Computed values

- SrCo3V4O12 (Im-3): r2SCAN mean atomic volume 10.0 Å^3/atom
- GaAlAg2S4 (I-42m, No. 121): PBEsol second-order elastic constant C13 64.88 GPa, second-order elastic constant C33 104.5 GPa, second-order elastic constant C44 28.19 GPa, Poisson's ratio (Hill) 0.364, isotropic aggregate V_P 4.838 km/s, transverse sound velocity v_t of the polycrystalline aggregate 2.235 km/s
- Cd2Pb4O4BrCl3 (P1, No. 1), biaxial ε_∥ = +1.5%, (010) plane: HSE06 theoretical band-gap energy 3.24 eV
- ScInAl2N4 (Cmmm): HSE06 theoretical band-gap energy 3.09 eV
- OsK2O2F4 (C2/m, No. 12): HSE06 (remark: doubtful: two programs disagree under PBEsol) mean atomic volume 15.6 Å^3/atom
- MgSnSb2O8 (C2/m): r2SCAN (remark: doubtful) harmonic mean of the directional hole effective masses 1.465 mₑ
- Cu3VS3Te (R3m): r2SCAN average electron effective mass 1.69 mₑ
- MgCaO4 (R-3, No. 148), P-1 atomic arrangement with 50% mixed pairs: PBEsol average electron effective mass 1.29 mₑ
- Cd2LaRh (Cmcm), +3% uniaxial strain along [010], other dimensions held: r2SCAN theoretical band-gap energy 0.00 eV
- LaTlInSbSe4 (P2/m): SCAN (remark: doubtful: it includes the strain energy of another functional's geometry) formation enthalpy -0.92 eV per atom
- TaMo4Se10 (P1), at 1.5 GPa: TM DOS near E_F (about ±0.4 eV) 0.334 states/eV per atom
- MnCaO3 (Cmcm, No. 63): MACE-MPA-0 (machine-learned potential) lowest zone-center optical phonon frequency (negative if imaginary) -69.29 cm⁻¹
- B1 BeO: PBEsol theoretical min. direct gap 8.627 eV; vs observed: BeO (P63mc): band gap 10.6 eV
- PbSi5Ge6 (P3m1, No. 156), at 1.5 GPa: MS2 theoretical band-gap energy 0.00 eV
- Ag2GeSTe2 (Cmc21, No. 36), +1.6% strain along the [100] axis, no transverse cell relaxation: HSE06 strong optical absorption onset E_onset at 10 μm⁻¹ 1.377 eV, reflectance (589 nm) 30.15 %, index of refraction at 589 nm 3.020, extinction coefficient at 589 nm 1.065, index of refraction at 193 nm 1.856, extinction coefficient at 193 nm 1.812
- Sn3AuPd12 (P4/mmm, No. 123), +2% strain along the [001] axis, no transverse cell relaxation: PBEsol DOS near E_F (about ±0.4 eV) 0.753 states/eV per atom, strain-induced change in total energy 4.154 meV/atom, tension-positive uniaxial stress 4.274 GPa
- AuSc2Si3 (P-6m2, No. 187): PET-MAD-S 1.6 (machine-learned potential) (remark: doubtful: it relaxed to a cell whose proportions differ from the given one's by over 8%) formation enthalpy -0.56 eV per atom
- InBiSb2Te6 (Imm2, No. 44), strained +3.6% in shear between [001] and [010]: r2SCAN DOS near E_F (about ±0.2 eV) 0.438 states/eV per atom, strain-induced change in total energy 0.207 meV/atom, shearing stress 0.085 GPa
- AlInSe2 (I-42d, No. 122): PBEsol mean atomic volume 26.4 Å^3/atom
- Zr6GeSb (Pm-3): PBEsol bulk modulus B 115 GPa
- Ni3Pt7 (C2/m, No. 12), AFM, alternating (010) planes: PBEsol mean atomic volume 13.7 Å^3/atom
- chalcopyrite AlCuS2 (I-42d, No. 122): PBEsol mean atomic volume 18.1 Å^3/atom; vs observed: volume 18.57 Å³/atom (diffraction)
- Cu4Hg2SiGeS4Se4 (P1), -0.8% biaxial strain in the (010) plane: PET-MAD-S 1.6 (machine-learned potential) mean atomic volume 21.0 Å^3/atom
- GaInAg2O4 (P-3m1, No. 164): HSEsol theoretical min. direct gap 2.657 eV
- Ni4Cd3Al (I4/mmm), on the lattice of Pd4Cd3Al: r2SCAN nearest-neighbor distance averaged over all atoms 2.724 Å, average Ni-site bond length (13 nearest neighbors) 2.890 Å
- FeLaMg2Ba (P4/mmm, No. 123): N12-SX DOS near E_F (about ±0.2 eV) 0.486 states/eV per atom
- FeCoAl2 (P4/mmm), P4/mmm order with 67% unlike pairs: BEEF-vdW DOS near E_F (about ±0.4 eV) 0.752 states/eV per atom, spin polarisation near the Fermi level -33.77 %, max. atomic spin moment m_s 0.467 μ_B
- Bi3Ag4Ca4Sb (I4mm, No. 107): LDA mean atomic volume 24.5 Å^3/atom
- GaInYN3 (Imm2, No. 44): PET-OMat-S (machine-learned potential) (remark: without LO-TO splitting) highest-frequency Γ mode without LO–TO splitting 546 cm⁻¹
- C8H10N2 (P21/c), at 2 GPa: HSE06+D3(BJ) (remark: doubtful) average electron effective mass 1.51 mₑ
- Co3Mn8Nb (P3m1, No. 156): HSE12s (remark: doubtful: the cell isn't fully relaxed) theoretical band-gap energy 0.00 eV
- Rh12NbHf3 (Im-3m, No. 229): r2SCAN mean atomic volume 14.8 Å^3/atom